Calculated properties

aluminum antimonide (I4̄m2) by r2SCAN+D3(BJ) → highest zone-centre vibration of the computed cell 348.1 cm⁻¹
Ge₂N₂O (Cmc2₁) by PBEsol → volume 14.0 Å³ per atom; vs lab value: volume = 13.68 Å³/atom (diffraction)